Simulation summary

| Crystal | Space group | System | experiment | Functional | Remark | Result |
|---|---|---|---|---|---|---|
| Mg₆SiO₈ | Fm-3m | Sb substituting for Mg, 1 out of 12 | - | DFT (LDA) | doubtful | total spin magnetic moment of the cell 0.268 μB; maximum site-projected spin moment 0.062 μB |
| PtRhMo | I4mm | (110) slab, 3.9 Å thick | - | DFT-PBEsol | - | surface energy γ 2.82 J m⁻² |
| AuRuTi₂ | P4/mmm | - | - | DFT-r2SCAN | - | N(E) within ~0.2 eV of EF 0.919 states/eV per atom; average Fermi velocity 3.361 10⁵ m/s |
| InHfSe₂ | R3m | (11-20) slab, 5.4 Å thick | - | MS0 | - | N(E) within ~0.2 eV of EF 0.365 states/eV per atom |
| NaRaIrH6 | F-43m | neutral Ir-on-Na antisite, 36-atom cell | - | DFT-HSE06 | doubtful | theoretical widest DOS gap near the Fermi level EF 2.077 eV |
| ordered In₀.₃₇₅Ga₀.₆₂₅Te₀.₁₂₅Se₀.₈₇₅ | P3m1 | Al substituting for Ga (site 3 of 5), 1 out of 15 | - | r2SCAN+D3(BJ) | - | ΔE_sub -0.34 eV |
| Al3NP2 | P63mc | neutral Al vacancy (next to 1 N), 48-atom cell | - | r2SCAN+D3(BJ)-ATM | doubtful: the moment doesn't fit the electron count, so bands are partly filled on this k-mesh | theoretical E_LUMO − E_HOMO 0.000 eV |
| AlIn₂As₃ | C2 | - | - | PET-OMAD-S (machine-learned potential) | - | ΔEf -0.27 eV per atom |
| MgTe | R-3m | - | MgTe (wurtzite (B4), P63mc): formation enthalpy = -208 kJ/mol, or -1.08 eV/atom (298 K) | r2SCAN+D3(BJ) | - | ΔEf -0.97 eV per atom |
| Ni₃PtRu₃Ge₄ | P3m1 | - | - | HSE12s | - | N(E) within ~0.4 eV of EF 0.520 states/eV per atom |
| Al₃CoTa₂ | R-3m | - | - | HISS+SOC | doubtful: the run may have ended in a false, metastable or unconverged electronic or spin state | N(E) within ~0.4 eV of EF 0.260 states/eV per atom |
| Y8RuCu2 | C2/m | (100) surface, 8.1 Å film | - | DFT-PBEsol | - | surface energy γ 1.28 J m⁻² |
| Ge₄Si₇C | R3 | neutral vacancy on the Si sublattice (site 3 of 5), 24-atom supercell, elemental reference states | - | MACE-MPA-0 (machine-learned potential) | - | defect formation energy 1.82 eV |
| ZrGeO₄ | I4₁/amd | - | ZrGeO4 (I41/a): volume = 10.41 Å³/atom (diffraction) | SCAN+rVV10 | - | mean atomic volume 11.7 Å³/atom |
| V₂Sc | I4/mmm | - | - | DFT (LDA) | - | N(E) within ~0.2 eV of EF 0.982 states/eV per atom; average Fermi velocity 2.696 10⁵ m/s |
| ordered In₀.₇₅Ga₀.₂₅S | P2/m | As substituting for S (site 1 of 4), 1 out of 16 | - | N12 | doubtful: it includes the strain energy of another functional's geometry | ΔE_sub 1.92 eV |
| CuPt₅ | C2/m | (100) slab, 17.4 Å thick | - | MACE-MPA-0 (machine-learned potential) | - | surface energy γ 1.82 J m⁻² |
| CaCuPtO4 | Imma | - | - | DFT-PBEsol | - | theoretical E_LUMO − E_HOMO 0.022 eV |
| Ti₃Zr₃Ge₂P | P-62m | Mo substituting for Ti, 1 out of 9 | - | DFT-HSE06 | - | N(E) within ~0.4 eV of EF 0.364 states/eV per atom |
| Mo₆C₂AsP | Amm2 | - | - | HISS | - | N(E) within ~0.4 eV of EF 0.499 states/eV per atom |
| Au₃Na₂KC₆ | C2/m | - | - | PET-OMat-S (machine-learned potential) | - | arithmetic mean of the Voigt and Reuss shear moduli 19.16 GPa; E_VRH 49.59 GPa; highest phonon frequency at q = 0 for the cell used in the calculation 1991 1/cm; NaAuC₂–KAuC₂ mixing energy (P4/mmm endmembers as reference) 12.93 meV/atom; νH 0.294; polycrystalline longitudinal sound velocity 3.664 km s⁻¹ |
| Ba2CuPoO6 | Fm-3m | neutral Po vacancy, 40-atom cell, from the pure elements | - | WC | doubtful | defect formation energy 6.43 eV |
| In₂Mg₄N | I4₁/amd | neutral vacancy on the N sublattice, supercell size: 28 atoms | - | DFT-r2SCAN | - | avg. 1NN radial relaxation around the defect (+ outward, − inward) 0.064 Å; maximum change in position of a host atom 0.085 Å |
| SrHgSn | P63mc | - | - | DFT-HSE06 | doubtful: it includes the strain energy of another functional's geometry | ΔEf -0.61 eV per atom |
| Hf₂CsBr₉ | P2/c | Se substituting for Br (site 2 of 5), 1 out of 36 | - | r2SCAN+D3(BJ) | doubtful: it includes the strain energy of another functional's geometry | ΔE_sub 2.69 eV |
| Ta2Co3Ru | R-3m | - | - | DFT-r2SCAN | doubtful: it includes the strain energy of another functional's geometry | ΔEf -0.11 eV per atom |
| AgRh₄La₂As₃ | C222 | Cu substituting for Rh (site 2 of 3), 1 out of 12 | - | r2SCAN+SOC | doubtful: it includes the strain energy of another functional's geometry | ΔE_sub 1.16 eV |
| Mo₃Nb₂ | R-3m | (11-20) slab, 9.0 Å thick | - | DFT-HSE06 | - | electron work function 4.44 eV |
| PtTi₆Te₂ | P-62m | (10-10) slab, 18.7 Å thick | - | DFT-PBEsol | - | electron work function 3.81 eV |
| SnCd₂S₂Se | P3m1 | neutral vacancy on the Sn sublattice, 24-atom supercell, elemental reference states | - | DFT (LDA) | doubtful: it includes the strain energy of another functional's geometry | defect formation energy 1.54 eV |
| Zr₃C₂ | R-3m | (11-20) slab, 6.6 Å thick | - | DFT-PBEsol | - | theoretical band gap 0.00 eV |
| CuAu₂Ta | P4/mmm | (110) slab, 8.2 Å thick | - | r2SCAN+SOC | - | electron work function 4.70 eV |